Computed values

Cd2PbO4 in C2/m by PBEsol+U => calculated smallest direct gap 0.408 eV
Fe2Ni3Pt in P4/mmm by DFT (LDA) => net moment 1.2 μB per atom
zinc-blende CdTe in F-43m by AM05 => calculated band gap 0.7 eV [experimental value: band gap = 1.44 eV]
ordered Hg0.2Zn0.8S0.2Se0.8 in R3m by DFT-HSE06 => lattice constant a 4.049 Å, lattice constant c 49.99 Å, density 5.684 g/cm³, mean distance to the nearest neighbour 2.453 Å